Computed values

- SrMgSi4 (P6/mmm): vdW-DF-cx electronic density of states near the Fermi level (within about 0.2 eV) 0.445 states/eV per atom
- HfSe3 (P21/m), -3% equibiaxial strain in (001), other strain components zero: r²SCAN n(193 nm) 2.080, Im(ñ) at 193 nm 2.273
- Ge7S5Se2 (C2/m): GGA-PBEsol bulk elastic modulus 70 GPa
- CdHg3S4 (Pc): r²SCAN E_f -0.34 eV atom⁻¹
- TiSi (Cmmm), +1% [001] uniaxial strain: WC electronic density of states near the Fermi level (within about 0.2 eV) 0.547 states/eV per atom, average vF 4.288 10⁵ m/s
- C10Br8N2 (P21/c), under 2 GPa pressure: HSE06+D3(BJ) CBM effective mass 1.78 m_e
- InGa3P2Sb2 (Cmm2): SG4 (remark: without LO-TO splitting) maximum zone-center phonon frequency (no LO-TO splitting) 314 cm⁻¹
- WMn2B4 (Immm), biaxially strained by +1.5% in the (010) plane: MS-PBEl electronic density of states near the Fermi level (within about 0.2 eV) 0.295 states/eV per atom, spin polarization P close to the Fermi level -28.83 %, maximum site-projected spin moment 1.996 μB
- CdP2 (Pna21), +2% biaxial strain in the (100) plane: HSE volume per atom 24.0 Å³/atom [expt.: unstrained CdP2 (Pna21): volume = 23.07 Å³/atom (diffraction)]
- Fe7InN2 (Fm-3m), biaxially strained by +1.5% in the (001) plane: MS-PBEl electronic density of states near the Fermi level (within about 0.2 eV) 0.567 states/eV per atom, spin polarization P close to the Fermi level -46.08 %, maximum site-projected spin moment 3.134 μB
- CaHfNb2O8 (I-4m2): GGA-PBEsol volume per atom 13.5 Å³/atom
- Ti3IrCo2 (P-3m1), +3% [1-100] uniaxial strain: TASK magnetic moment 0.44 Bohr magnetons per atom
- B2NP, two-dimensional structure, using the B2NAs cell parameters: HSE ionization potential 6.13 eV
- UO2Br (Cmcm), uniaxial ε_[100] = +2.4%, ε⊥ = 0: vdW-DF2 maximum site-projected spin moment 1.078 μB, E_strained − E_unstrained 11.44 meV per atom, tension-positive uniaxial stress 6.734 GPa
- V8CrMo3 (C2/m), +1.5% biaxial strain in the (100) plane, other dimensions held: HSE calculated band gap 0.00 eV
- Pd2Al (I4/mcm): GGA-PBEsol ρ_calc 9.094 g/cm3, mean nearest-neighbour (NN) spacing 2.528 Å, lattice parameter a 5.769 Å, c lattice constant 5.264 Å, average distance from the Al site to its 10 nearest neighbors 2.549 Å [expt.: Pd2Al (Pnma): density = 9.339 g/cm³ (X-ray)]